{"formula": "AuSnSb", "sg": "F-43m", "xc": "r2SCAN", "Fermi-surface average of v_F [10⁵ m/s]": 6.580}
{"formula": "MnCuP4", "sg": "P2/m", "xc": "TM", "density of states within about 0.2 eV of the Fermi energy [states/eV per atom]": 0.360}
{"formula": "Au2GeSiS4", "sg": "Fmm2", "xc": "SOGGA", "remark": "doubtful", "mean high-frequency relative permittivity": 11.13, "orientationally averaged refractive index in the long-wavelength limit": 3.336}
{"formula": "YAgO2", "sg": "P63/mmc", "xc": "PBEsol", "cell volume per atom [A^3/atom]": 16.1}
{"formula": "Ba2Cu2O3", "sg": "C2/m", "xc": "rev-vdW-DF2", "electron effective mass m* [m0]": 0.86}
{"formula": "MgGeN2", "sg": "R3m", "xc": "PBEsol", "remark": "without LO-TO splitting", "highest Γ-point phonon frequency [1/cm]": 822}
{"formula": "NaAlSe2", "sg": "R3m", "xc": "r2SCAN-L", "electron effective mass m* [m0]": 0.43}
{"formula": "SrMg4Sc", "sg": "F-43m", "case": "+1.6% uniaxial strain along [110]", "xc": "LDA", "density of states within about 0.2 eV of the Fermi energy [states/eV per atom]": 0.931}
{"formula": "YInOSe2", "sg": "P4/nmm", "xc": "MACE-MPA-0 (machine-learned potential)", "enthalpy of formation [eV atom⁻¹]": -1.82}
{"formula": "ZrPtSSe3", "sg": "P3m1", "xc": "LDA", "remark": "doubtful: the gap is so narrow that the bands may be crossed or inverted", "calculated smallest direct gap [eV]": 0.714}
{"formula": "wurtsalt ZnZrN2", "sg": "P3m1", "case": "at a pressure of 2.5 GPa", "xc": "WC", "cell volume per atom [A^3/atom]": 11.9}
{"formula": "Hg4ZnSe2Te3", "sg": "Imm2", "xc": "PET-OMat-S (machine-learned potential)", "remark": "without LO-TO splitting", "highest Γ-point phonon frequency [1/cm]": 170}
{"formula": "CdZnIn4O8", "sg": "R3m", "case": "(0001) in-plane biaxial strain of -0.8%", "xc": "r2SCAN", "lowest zone-center optical phonon frequency (negative if imaginary) [1/cm]": 83.05}
{"formula": "OsTlOCl4", "sg": "C2/m", "case": "(100) in-plane biaxial strain of +3%", "xc": "SCAN+rVV10", "density of states within about 0.2 eV of the Fermi energy [states/eV per atom]": 0.523}
{"formula": "Si4GeSn3", "sg": "R3m", "case": "-1% biaxial strain in the (0001) plane", "xc": "HSE06", "calculated electronic band gap [eV]": 0.00}
{"formula": "Cd2Hg2ZnS5", "sg": "I-4m2", "case": "(001) in-plane biaxial strain of -0.5%", "xc": "PBEsol", "lowest zone-center optical phonon frequency (negative if imaginary) [1/cm]": 26.62}
{"formula": "Na2HgSe2", "sg": "I4/mmm", "case": "(001) plane strained biaxially by +1.6%, remaining dimensions unchanged", "xc": "optB88-vdW", "calculated electronic band gap [eV]": 1.09}
{"formula": "Mg2Sc6N", "sg": "Fm-3m", "xc": "HSE06", "calculated electronic band gap [eV]": 0.00}
{"formula": "Cd3Se2Te", "sg": "P3m1", "xc": "PET-OMat-S (machine-learned potential)", "cell volume per atom [A^3/atom]": 32.0}
{"formula": "Ru2NiGa", "sg": "P4/mmm", "xc": "HSE06", "Θ_D (elastic) [K]": 494.7}
{"formula": "baddeleyite TiO2", "case": "(001) in-plane biaxial strain of -1.5%", "xc": "PBEsol", "calculated smallest direct gap [eV]": 2.359, "expt.": "unstrained TiO2 (anatase, I41/amd): smallest direct gap = 3.98 eV (experiment quoted from earlier work)"}
{"formula": "RbMgAsBr3Cl3", "sg": "P1", "xc": "PBEsol", "low-frequency dielectric constant": 9.9}
{"formula": "HgGeS", "sg": "P3m1", "case": "(0001) in-plane biaxial strain of -1.2%", "xc": "optB86b-vdW", "cell volume per atom [A^3/atom]": 25.2}
{"formula": "Ta6O", "sg": "C2/m", "case": "(001) in-plane biaxial strain of -1.2%", "xc": "PBEsol", "remark": "without LO-TO splitting", "highest Γ-point phonon frequency [1/cm]": 657}